Crystal, Symmetry, Case, Method, Remark, Result, experimental value
rock-salt mercury(II) selenide, -, -, optB88-vdW, -, volume 24.3 Å³/atom, HgSe (F-43m): volume 27.98 Å³/atom (diffraction)
BaCoO₆PbU, #129, -, SevenNet-0 (machine-learned potential), -, transverse speed of sound in a polycrystal 2.304 km/s; elastic Debye temperature 306.9 K, -
Ge₄MnNi₃Y₂, #115, -, PBEsol+SOC, -, "density of states within about 0.2 eV of the Fermi level 0.556 states/eV per atom; largest spin moment on one atom 2.543 μB; largest orbital moment on one atom, in size 0.010 μB", -
Ag₂NiPd₉, #123, -2% equibiaxial strain in (001), DFT (r2SCAN), doubtful, volume 14.8 Å³/atom, -
Bi₃La₆PTe₂, #12, -, PET-MAD-S 1.6 (machine-learned potential), -, lowest optical phonon at the zone centre (negative if imaginary) 39.70 cm⁻¹, -
CH₇F₅N₆O₂S, #2, at a pressure of 1 GPa, r2SCAN+D3(BJ), -, lattice constant a 6.712 Å; lattice constant b 7.450 Å; lattice constant c 8.329 Å; density 2.211 g/cm³; mean distance to the nearest neighbour 1.232 Å; shortest distance from O to its first shell of neighbours 1.243 Å, -
VHg5Ag2, I4/mmm, -, DFT (r2SCAN), -, density 13.12 g/cm³; mean distance to the nearest neighbour 2.984 Å; lattice constant a 4.355 Å; lattice constant c 16.94 Å; mean distance from the Hg site to its 12 nearest neighbours 3.056 Å, -
Pd₃PtSe₆Te₂, #1, -, DFT (r2SCAN), -, lattice constant a 6.395 Å; lattice constant b 6.411 Å; lattice constant c 7.655 Å; density 7.910 g/cm³; mean distance to the nearest neighbour 2.553 Å, -